Simulation summary

crystal	symmetry	functional	modulus of rigidity [GPa]	Young's modulus [GPa]	negative ratio of transverse to axial strain	ρ_calc [g/cm^3]	bulk modulus under hydrostatic loading [GPa]	universal anisotropy factor AU	expt.
Sr₁₁Ru₄O₂₄	I4₁/a	r2SCAN meta-GGA	48.1	125	0.30	5.36	101	0.05	-
Cs₂CeS₃	Cmcm	r²SCAN+rVV10	6.2	16.9	0.37	3.78	21.2	3.9	-
Y₂Pt₂S₇	Fd-3m	r2SCAN meta-GGA	50.8	132	0.30	5.84	109	0.02	-
CuSe₂Cl	P2₁/c	r²SCAN+rVV10	12.2	31.2	0.27	4.58	21.2	1.7	-
Ho₆Mn₂₃	Fm-3m	r2SCAN meta-GGA	61.5	142	0.16	7.35	69.3	0.00	-
C₂H₄CdCl₂N₄	P2₁/c	r²SCAN+rVV10	13.4	34.7	0.30	2.80	23.6	2.5	-
Sc₂CrRu₅B₂	P4/mbm	r2SCAN meta-GGA	114	297	0.30	8.66	246	0.10	-
BaLaIn2	P4/mmm	r2SCAN meta-GGA	17.7	45.4	0.29	6.04	35.3	2.1	-
Mg3Ni20B6	Fm-3m	r2SCAN meta-GGA	96.1	251	0.31	7.60	215	0.01	-
C₁₆H₂₄Cl₄CuN₂	C2	r²SCAN+rVV10	4.5	11.8	0.32	1.52	10.4	1.4	-
Yb₂O₂(CN₂)	P-3m1	r2SCAN meta-GGA	23.0	65.2	0.42	7.50	134	17	-
La4ZnAl	C2/m	r2SCAN meta-GGA	21.6	54.0	0.25	5.82	35.8	1.0	-
Y₄Au₃Si	Pmm2	r2SCAN meta-GGA	28.5	77.2	0.35	8.55	86.8	2.1	-
layered lithium iron(III) oxide	R-3m	r²SCAN+U	79.2	198	0.25	4.30	127	1.3	LiFeO2 (cubic, Fm-3m): density = 4.368 g/cm³ (single crystal); LiFeO2 (disordered rock salt, Fm-3m): bulk modulus = 152.8 GPa (300 K, synchrotron powder XRD)
Sr₈BiSb₅	I-4	r²SCAN+rVV10	18.1	46.6	0.28	5.09	35.7	0.60	-
InF (indium monofluoride)	Pbcm	r²SCAN+rVV10	9.6	24.9	0.30	5.92	20.4	4.7	-
Pd₃Zn₃Al	R-3m	r2SCAN meta-GGA	39.5	108	0.37	8.37	136	4.5	-
La₄Cu	I4/m	r2SCAN meta-GGA	16.9	42.7	0.26	6.29	29.5	0.27	-
Fe(TeO₃)F	P2₁/c	r²SCAN+U	39.5	99.4	0.26	5.15	62.5	0.70	-
Sc₂TiSnC	P4/mmm	r2SCAN meta-GGA	85.5	206	0.20	5.11	115	0.09	-
Ca3UO6	R-3	r2SCAN meta-GGA	43.1	114	0.32	4.95	103	0.25	-
Ta₃V₃Rh₂	R32	r2SCAN meta-GGA	112	291	0.29	12.3	233	0.42	-
Ca₃Pd₈In	R3m	r2SCAN meta-GGA	38.0	102	0.34	8.16	110	0.22	-
CaYAuTe₂Se	Cmcm	r²SCAN+rVV10	21.5	56.7	0.32	6.80	51.8	0.29	-